DFT results

Within PBEsol, cuprite (copper(I) oxide) (remark: doubtful) is found to have a G_VRH of 4.35 GPa, an isotropic Young's modulus in the Voigt–Reuss–Hill (VRH) scheme of 12.92 GPa, a single-crystal elastic constant C11 of 153.7 GPa, a single-crystal elastic constant C12 of 137.3 GPa, a single-crystal elastic constant C44 of 2.77 GPa and a Poisson's ratio (Hill) of 0.485. Experimentally, it has a shear modulus of 10.3 GPa (Cu2O type, 293 K, Hill average from single-crystal elastic constants, ultrasonic pulse), a Young's modulus of 30.12 GPa (cuprite), a C11 of 116.5 GPa (pulse-echo), a C12 of 105 GPa (cuprite, simple cubic, quoted earlier experiment), a C44 of 10.9 GPa (4 K, ultrasonic pulse echo) and a Poisson's ratio of 0.455 (Cu2O type, Hill average from single-crystal elastic constants, ultrasonic pulse).
RbAgS [#129] was studied in PBEsol, where its G_VRH equals 14.70 GPa, its isotropic Young's modulus in the Voigt–Reuss–Hill (VRH) scheme equals 37.99 GPa, its single-crystal elastic constant C11 equals 59.24 GPa, its single-crystal elastic constant C12 equals 15.24 GPa and its single-crystal elastic constant C13 equals 21.79 GPa.
Within EAM (force field), FePtNi [#44] is found to have a G_VRH of 48.59 GPa, an isotropic Young's modulus in the Voigt–Reuss–Hill (VRH) scheme of 134.5 GPa, a Poisson's ratio (Hill) of 0.384, a vL (polycrystal) of 4.232 km/s, a shear sound speed (polycrystalline) of 1.839 km/s and a Debye temperature ΘD from the average sound velocity of 270.7 K.
Within PBE, Sc2GaN3 [#139] (constrained to the Sc2InN3 lattice) is found to have a G_VRH of 98.24 GPa, an isotropic Young's modulus in the Voigt–Reuss–Hill (VRH) scheme of 234.0 GPa, a single-crystal elastic constant C11 of 307.6 GPa, a single-crystal elastic constant C12 of -5.83 GPa and a single-crystal elastic constant C13 of 91.27 GPa.
zinc blende tin carbide was studied in LDA, where its G_VRH equals 87.59 GPa, its isotropic Young's modulus in the Voigt–Reuss–Hill (VRH) scheme equals 215.0 GPa, its single-crystal elastic constant C11 equals 206.9 GPa, its single-crystal elastic constant C12 equals 93.60 GPa and its single-crystal elastic constant C44 equals 117.3 GPa.
Al8BGe5 [#166] was studied in PET-OMat-S (machine-learned potential), where its G_VRH equals 14.66 GPa, its isotropic Young's modulus in the Voigt–Reuss–Hill (VRH) scheme equals 40.71 GPa, its single-crystal elastic constant C11 equals 83.29 GPa, its single-crystal elastic constant C12 equals 53.37 GPa, its single-crystal elastic constant C13 equals 42.42 GPa and its single-crystal elastic constant C33 equals 105.9 GPa.
hafnium monocarbide [#225] (constrained to the TaC lattice) was studied in MACE-MPA-0 (machine-learned potential), where its G_VRH equals 262.4 GPa, its isotropic Young's modulus in the Voigt–Reuss–Hill (VRH) scheme equals 648.8 GPa, its single-crystal elastic constant C11 equals 845.7 GPa, its single-crystal elastic constant C12 equals 192.2 GPa, its single-crystal elastic constant C44 equals 226.5 GPa and its Poisson's ratio (Hill) equals 0.236. Experimentally, unstrained HfC (B1 NaCl, Fm-3m) has a C11 of 500 GPa (298 K), a C12 of 114 GPa (298 K) and a C44 of 180 GPa (298 K). Experimentally, unstrained HfC (Fm-3m) has a shear modulus of 179 GPa (ceramic, 298 K, self-bonded sintered compact), a Young's modulus of 414 GPa and a Poisson's ratio of 0.16.
Within bond-order (force field), wurtzite cadmium telluride [#186] (wurtzite input cell) is found to have a G_VRH of 15.79 GPa, an isotropic Young's modulus in the Voigt–Reuss–Hill (VRH) scheme of 41.48 GPa, a single-crystal elastic constant C11 of 59.35 GPa, a single-crystal elastic constant C12 of 27.79 GPa, a single-crystal elastic constant C13 of 23.79 GPa and a single-crystal elastic constant C33 of 63.53 GPa. Measurements on CdTe (F-43m) find a shear modulus of 14.2 GPa. Measurements on CdTe (zincblende, F-43m) find a Young's modulus of 37 GPa.
Ti2ScBiO6 [#146] was studied in SevenNet-0 (machine-learned potential) (remark: doubtful: it relaxed to a cell whose proportions differ from the given one's by over 8%), where its G_VRH equals 45.32 GPa, its isotropic Young's modulus in the Voigt–Reuss–Hill (VRH) scheme equals 122.6 GPa, its single-crystal elastic constant C11 equals 215.9 GPa, its single-crystal elastic constant C12 equals 125.4 GPa, its single-crystal elastic constant C13 equals 102.5 GPa and its single-crystal elastic constant C33 equals 168.4 GPa.
Within r2SCAN, lead(II) selenide [#225] (constrained to the PbS lattice) is found to have a G_VRH of 36.82 GPa, an isotropic Young's modulus in the Voigt–Reuss–Hill (VRH) scheme of 96.15 GPa, a single-crystal elastic constant C11 of 209.7 GPa, a single-crystal elastic constant C12 of 18.93 GPa and a single-crystal elastic constant C44 of 16.98 GPa. As measured, unstrained PbSe (Fm-3m) has a shear modulus of 26.2 GPa (isotropic average of measured elastic constants), a Young's modulus of 64.8 GPa, a C11 of 124 GPa (300 K) and a C12 of 19 GPa (300 K). As measured, unstrained PbSe (cubic, Fm-3m) has a C44 of 15.53 GPa (single crystal, 298 K).
W3Mo4 [R3m] was studied in PET-OMAD-S (machine-learned potential), where its G_VRH equals 104.3 GPa, its isotropic Young's modulus in the Voigt–Reuss–Hill (VRH) scheme equals 277.8 GPa, its single-crystal elastic constant C11 equals 410.7 GPa, its single-crystal elastic constant C12 equals 205.0 GPa, its single-crystal elastic constant C13 equals 211.4 GPa and its single-crystal elastic constant C33 equals 405.5 GPa.
Pd2InSb [#123] was studied in PET-OMat-S (machine-learned potential), where its G_VRH equals 13.48 GPa, its isotropic Young's modulus in the Voigt–Reuss–Hill (VRH) scheme equals 38.76 GPa, its single-crystal elastic constant C11 equals 129.9 GPa, its single-crystal elastic constant C12 equals 87.16 GPa, its single-crystal elastic constant C13 equals 97.24 GPa and its single-crystal elastic constant C33 equals 114.8 GPa.